Computed values

- Al5N2P2Sb in R3m, +1.5% uniaxial strain along [11-20]: PET-OMat-S (machine-learned potential) (remark: without LO-TO splitting) ω_max(Γ) 696 cm⁻¹
- Pb4MgS3Se2 in I4mm: PET-OMAD-S (machine-learned potential) (remark: without LO-TO splitting) ω_max(Γ) 260 cm⁻¹
- PdSn2 in Fm-3m: LDA (remark: without LO-TO splitting) ω_max(Γ) 146 cm⁻¹
- 10H-SiC in P3m1, +0.5% biaxial strain in the (10-10) plane: GGA-PBEsol (remark: without LO-TO splitting) ω_max(Γ) 932 cm⁻¹; vs experimental value: unstrained SiC (3-layer polytype, F-43m): highest zone-centre phonon = 795 cm⁻¹ (Raman)
- MgZn4SSe4 in I-4m2, +1% uniaxial strain along [001]: SevenNet-l3i5 (machine-learned potential) (remark: without LO-TO splitting) ω_max(Γ) 318 cm⁻¹
- Sn3Ge8Si in P3m1: PET-MAD-S 1.6 (machine-learned potential) (remark: without LO-TO splitting) ω_max(Γ) 378 cm⁻¹
- ordered Hf0.5Zr0.5O2 in P-4m2: GGA-PBEsol (remark: without LO-TO splitting) ω_max(Γ) 656 cm⁻¹
- ordered Ga0.5Al0.5As0.5Sb0.5 in Pmm2, at 4.5 GPa: r²SCAN (remark: without LO-TO splitting) ω_max(Γ) 373 cm⁻¹
- VPbO2 in R-3m, +1% uniaxial strain along [11-20]: SevenNet-l3i5 (machine-learned potential) (remark: without LO-TO splitting) ω_max(Γ) 476 cm⁻¹
- CdHgZn2S4 in R3m, -1.5% uniaxial strain along [11-20]: GGA-PBEsol (remark: without LO-TO splitting) ω_max(Γ) 333 cm⁻¹
- BaSrCdAs2 in Cmc21, -3% biaxial strain in the (001) plane: GGA-PBEsol (remark: without LO-TO splitting) ω_max(Γ) 197 cm⁻¹
- Au3In in I4/mmm: GGA-PBEsol (remark: without LO-TO splitting) ω_max(Γ) 142 cm⁻¹
- Ba4MgSn in P4/mmm: r²SCAN (remark: without LO-TO splitting) ω_max(Γ) 161 cm⁻¹
- N in C2/c, at 8 GPa: r²SCAN+D3(BJ) (remark: without LO-TO splitting) ω_max(Γ) 2511 cm⁻¹; vs experimental value: N2 (Pa-3) at ambient pressure: highest zone-centre phonon = 2328 cm⁻¹ (Raman)
- ZnAt2 in P-3m1: r²SCAN+D3(BJ) (remark: without LO-TO splitting) ω_max(Γ) 147 cm⁻¹
- Ir2PdGe3 in P4/mmm: PET-OMat-S (machine-learned potential) (remark: without LO-TO splitting) ω_max(Γ) 211 cm⁻¹
- Pb3Se4 in Pbam: r²SCAN (remark: without LO-TO splitting) ω_max(Γ) 162 cm⁻¹
- ZnGeN2 in R3m: rev-vdW-DF2 (remark: without LO-TO splitting) ω_max(Γ) 760 cm⁻¹; vs experimental value: ZnGeN2 (Pna21): highest zone-centre phonon = 785.9 cm⁻¹ (single crystal, polarized micro-Raman)
- La3Ga2 in I4/mmm, -1.5% biaxial strain in the (001) plane: GGA-PBEsol (remark: without LO-TO splitting) ω_max(Γ) 136 cm⁻¹
- ZnN6 in P21/c: r²SCAN+D3(BJ) (remark: without LO-TO splitting) ω_max(Γ) 2283 cm⁻¹
- ordered Cd0.4Hg0.4Zn0.2S in R3m: Stillinger-Weber (force field) (remark: without LO-TO splitting) ω_max(Γ) 441 cm⁻¹
- ordered CdS0.6Se0.4 in I-4m2, -2% uniaxial strain along [001]: GGA-PBEsol (remark: without LO-TO splitting) ω_max(Γ) 275 cm⁻¹
- TaTi3C2N2 in I4/mmm: PET-OMAD-S (machine-learned potential) (remark: without LO-TO splitting) ω_max(Γ) 701 cm⁻¹
- Sc2PbTiO6 in R3, +2.4% biaxial strain in the (0001) plane: r²SCAN (remark: without LO-TO splitting) ω_max(Γ) 654 cm⁻¹
- BaZnGe in P63/mmc, +1.6% biaxial strain in the (0001) plane: GGA-PBEsol (remark: without LO-TO splitting) ω_max(Γ) 183 cm⁻¹
- AuCu I, -1.6% uniaxial strain along [001]: N12 (remark: without LO-TO splitting) ω_max(Γ) 200 cm⁻¹
- Mo3Cu in Immm: MACE-MPA-0 (machine-learned potential) (remark: without LO-TO splitting) ω_max(Γ) 192 cm⁻¹
- Sc3Hf2AlRh6 in Immm: GGA-PBEsol (remark: without LO-TO splitting) ω_max(Γ) 289 cm⁻¹
- CrPt2Pd in P4/mmm: GGA-PBEsol (remark: without LO-TO splitting) ω_max(Γ) 226 cm⁻¹
- ZrIr2Zn in P4/mmm, -0.75% biaxial strain in the (110) plane: HSE12s (remark: without LO-TO splitting) ω_max(Γ) 230 cm⁻¹
- WPtCd in P4/nmm, -3% biaxial strain in the (001) plane: MACE-MPA-0 (machine-learned potential) (remark: without LO-TO splitting) ω_max(Γ) 181 cm⁻¹
- Ga3Al3P2Sb4 in P3m1, +0.75% uniaxial strain along [11-20]: GGA-PBEsol (remark: without LO-TO splitting) ω_max(Γ) 412 cm⁻¹